{"formula": "rhombohedral Ca2Rh3Ni", "sg": "R-3m, No. 166", "case": "+2% uniaxial strain along [1-100]", "xc": "PET-OMat-S (machine-learned potential)", "atomic volume [Å^3/atom]": 17.5}
{"formula": "orthorhombic barium cuprate (BaCuO2)", "sg": "Cmcm, No. 63", "xc": "r2SCAN", "atomic volume [Å^3/atom]": 16.2}
{"formula": "HgZn4STe4", "sg": "I-4", "xc": "PBE0-1/3", "atomic volume [Å^3/atom]": 27.7}
{"formula": "monoclinic VPt2Ni2", "sg": "C2/m, No. 12", "xc": "HSE06", "atomic volume [Å^3/atom]": 12.7}
{"formula": "monoclinic V2TaC2", "sg": "C2/c, No. 15", "xc": "r2SCAN", "atomic volume [Å^3/atom]": 11.1}
{"formula": "Hg3Zn3S4Te2", "sg": "Cm", "xc": "Stillinger-Weber (force field)", "atomic volume [Å^3/atom]": 25.2}
{"formula": "rhombohedral W2TiSi2C5", "sg": "R3m, No. 160", "case": "+2% uniaxial strain along [0001]", "xc": "r2SCAN+rVV10", "atomic volume [Å^3/atom]": 11.9}
{"formula": "InTaO4", "sg": "I41md", "xc": "HSE06", "atomic volume [Å^3/atom]": 12.3, "experimental value": "InTaO4 (P2/c): volume = 11.98 Å³/atom (diffraction)"}
{"formula": "orthorhombic Y2SSe2", "sg": "Immm, No. 71", "case": "+1.5% biaxial strain in the (100) plane", "xc": "WC", "atomic volume [Å^3/atom]": 27.4}
{"formula": "Mg2CdZnO4", "sg": "R-3m", "case": "at 5 GPa", "xc": "N12", "atomic volume [Å^3/atom]": 9.9}
{"formula": "tetragonal ScYInGa", "sg": "P4mm, No. 99", "xc": "vdW-DF3-opt2", "atomic volume [Å^3/atom]": 22.1}
{"formula": "Ca3NF3", "sg": "P21/m", "xc": "PBEsol", "atomic volume [Å^3/atom]": 15.0}
{"formula": "corundum divanadium trioxide", "xc": "PBEsol", "atomic volume [Å^3/atom]": 9.4, "experimental value": "volume = 9.86 Å³/atom (diffraction)"}
{"formula": "Hf2Au3Li", "sg": "P4mm", "xc": "MACE-MPA-0 (machine-learned potential)", "atomic volume [Å^3/atom]": 18.1}
{"formula": "tetragonal V2Sn", "sg": "I4/mmm, No. 139", "xc": "HSE06", "atomic volume [Å^3/atom]": 15.4}
{"formula": "trigonal Sn2PtS3Se3", "sg": "P3m1, No. 156", "case": "-1.2% uniaxial strain along [0001]", "xc": "r2SCAN+D3(BJ)", "atomic volume [Å^3/atom]": 22.8}
{"formula": "tetragonal Nb3Zn2In", "sg": "P4/mmm, No. 123", "xc": "HSE06", "atomic volume [Å^3/atom]": 17.1}
{"formula": "monoclinic digallium trisulfide", "xc": "r2SCAN+D3(BJ)-ATM", "atomic volume [Å^3/atom]": 21.5, "experimental value": "volume = 21.34 Å³/atom (294 K, diffraction)"}
{"formula": "In2Ga2NP2As", "sg": "Pmm2", "xc": "PBEsol", "atomic volume [Å^3/atom]": 20.5}
{"formula": "rhombohedral In4GaP2Sb3", "sg": "R3m, No. 160", "case": "+1% biaxial strain in the (0001) plane", "xc": "TM", "atomic volume [Å^3/atom]": 29.8}
{"formula": "cubic In4Bi3Sb", "sg": "P-43m, No. 215", "xc": "LDA", "atomic volume [Å^3/atom]": 36.1}
{"formula": "tetragonal Zr5ScRu2Pt4", "sg": "I4mm, No. 107", "xc": "MACE-MPA-0 (machine-learned potential)", "atomic volume [Å^3/atom]": 18.4}
{"formula": "gahnite (zinc aluminate)", "xc": "SevenNet-0 (machine-learned potential)", "atomic volume [Å^3/atom]": 9.8, "experimental value": "volume = 9.44 Å³/atom (diffraction)"}
{"formula": "monoclinic BaPdSe2O6", "sg": "C2/c, No. 15", "xc": "r2SCAN", "atomic volume [Å^3/atom]": 17.3}